Task: estimate the MACE-MPA-0 (machine-learned potential) result for Cl<sub>6</sub>CsIn<sub>2</sub>La (R3, no. 146).
Answer: volume 39.9 Å³ per atom

Task: estimate the PBEsol result for Ge<sub>3</sub>PbSSe<sub>3</sub> (Cm, no. 8).
Answer: volume 22.9 Å³ per atom

Q: What does Stillinger-Weber (force field) give for Hg4 S1 Se1 Te6 Zn4 (P1, #1) (+3.6% biaxial strain in the (001) plane)?
A: The volume is 30.1 Å³ per atom.

Task: estimate the r²SCAN result for Ti4InGeN2 (P-6m2).
Answer: volume 13.6 Å³ per atom

Task: estimate the Stillinger-Weber (force field) result for Cd<sub>2</sub>Hg<sub>2</sub>S<sub>2</sub>SeTe (P1, no. 1).
Answer: volume 27.7 Å³ per atom

Task: estimate the PBEsol result for double perovskite strontium yttrium tantalate.
Answer: volume 13.9 Å³ per atom
Experiment gives Sr2YTaO6 (P21/c) a volume of 14.04 Å³/atom (293 K, diffraction).

Q: What does PBEsol give for PtS (P63mc)?
A: The volume is 18.0 Å³ per atom.
In the lab, PtS (P42/mmc) shows a volume of 18.36 Å³/atom (diffraction).

Task: estimate the PET-OMat-S (machine-learned potential) result for Ti3Nb3Ir2 (Pmm2).
Answer: volume 16.6 Å³ per atom

Q: What does PET-MAD-S 1.6+D3(BJ) (machine-learned potential) give for At<sub>2</sub>ClLa (R3m, no. 160)?
A: The volume is 39.4 Å³ per atom.

Task: estimate the rMS-RPBEl result for Ag<sub>5</sub>Pt<sub>3</sub> (P4/mmm, no. 123).
Answer: volume 16.2 Å³ per atom

Task: estimate the r2SCAN+D3(BJ) result for alpha-CF4 (C2/c).
Answer: volume 11.9 Å³ per atom
As measured, CF4 (C2/c) has a volume of 13.28 Å³/atom (diffraction).

Task: estimate the r²SCAN result for Ca3LaSe4 (Cmmm).
Answer: volume 26.8 Å³ per atom